Calculated properties

## HfZrSi2S2 (space group Imma)
PET-OMat-S+D3(BJ) (machine-learned potential) results
cell volume per atom: 16.4 Å3/atom

## OsAl2 (space group I4/mmm), neutral Os vacancy, under -1.6% of biaxial strain in the (001) plane, 27-atom cell, Os-rich
MACE-MPA-0+D3(BJ) (machine-learned potential) results
defect formation energy: 2.87 eV

## rock-salt CaTe (110) surface, 15.6 Å slab
LDA results
E_vac − E_CBM: 2.86 eV
lab value: CaTe (Fm-3m): electron affinity = 3.53 eV (temperature dependence of conductivity and thermionic emission)

## pyrite-type MgTe2 (111) surface, 12.3 Å slab
PBE results
surface energy σ: 0.64 J m-2

## CdZnTe2 (space group P3m1), Mn substituting for Zn, 1 in 9
PBE results
ΔE_sub: 0.60 eV

## trigonal Al2AsEuGa (space group P3m1)
PBEsol results
heat of formation: -0.46 eV atom⁻¹

## α-LiFeO2-type InLiO2, Ni incorporated on the Li sublattice (Ni_Li), 10% Ni doping, +1.2% biaxial strain in the (001) plane
PW91 results
remark: doubtful: the moment doesn't fit the electron count, so bands are partly filled on this k-mesh
theoretical largest energy gap near the Fermi level: 0.217 eV
theoretical energy gap between occupied and unoccupied states: 0.000 eV
lab value: undoped InLiO2 (tetragonal, I41/amd): band gap = 4.0 eV (powder, UV-vis diffuse reflectance)

## trigonal ordered Ge1.5Si1.5C (space group P3m1)
PBEsol results
cell volume per atom: 15.2 Å3/atom

## rhombohedral PbSe2Sn (11-20) surface (space group R-3m), 4.3 Å slab
HSEsol results
ionization energy: 5.08 eV

## trigonal Hf2S6Ti (space group P-3m1), In incorporated on the Hf sublattice (In_Hf), 25% In-doped
r²SCAN+D3(BJ) results
cell parameter a: 3.555 Å
lattice constant c: 17.44 Å
doped-site bond distance d_avg, averaged over the 6 nearest neighbours: 2.585 Å
atomic volume change ΔΩ/Ω_0: 0.177 %

## rhombohedral Al5N6Sc (space group R3), C incorporated on the N sublattice (C_N) (site 4 of 4), 1 in every 12 substituted
HSE03 results
theoretical largest energy gap near the Fermi level: 3.321 eV
theoretical energy gap between occupied and unoccupied states: 0.617 eV
total magnetic moment per cell: 1 Bohr magnetons
max. atomic spin moment m_s: 0.281 Bohr magnetons

## MnP-type PdSi (010) surface, 5.1 Å slab
PBEsol results
theoretical bandgap: 0.00 eV
lab value: bulk PdSi (B31, Pnma): band gap = 0 eV (a metal, no gap)

## monoclinic InPd2Sr2 (space group C2/c)
SCAN results
DOS near E_F (about ±0.4 eV): 0.430 states/eV per atom

## CsRbZrCl6 (space group F-43m)
PBEsol results
cell volume per atom: 29.9 Å3/atom

## rhombohedral AlGaO3 (0001) surface (space group R-3), 17.7 Å slab
PBEsol results
ionization energy: 6.66 eV

## orthorhombic ordered PdGe0.5Si0.5 (100) surface (space group Pmn21), 8.7 Å slab
r2SCAN results
remark: doubtful: it includes the strain energy of another functional's geometry
surface energy σ: 1.29 J m-2

## tetragonal AgCdSb3 (space group I4mm)
LDA results
heat of formation: 0.16 eV atom⁻¹

## trigonal Al5InSb6 (space group P31m)
LDA results
heat of formation: -0.12 eV atom⁻¹

## monoclinic N2ScY (010) surface (space group C2/m), 6.6 Å slab
PBEsol results
surface energy σ: 2.26 J m-2

## orthorhombic NiPdSn2 (100) surface (space group Pmn21), 5.8 Å slab
PBEsol results
electron work function: 4.33 eV

## NbSiAs (space group P4/nmm), (100) surface, 10.5 Å film
PBE+SOC results
electron work function: 4.43 eV

## C15 TaV2 (space group Fd-3m), neutral Ta vacancy defect (Va_Ta), 24-atom simulation cell
TPSS results
remark: doubtful
DOS near E_F (about ±0.4 eV): 1.208 states/eV per atom

## rhombohedral Na2NbO6Ta (space group R3)
PBE results
cell volume per atom: 12.3 Å3/atom

## rutile F2Zn
SevenNet-l3i5+D3(BJ) (machine-learned potential) results
cell volume per atom: 12.0 Å3/atom
lab value: volume = 11.56 Å³/atom (293 K, diffraction)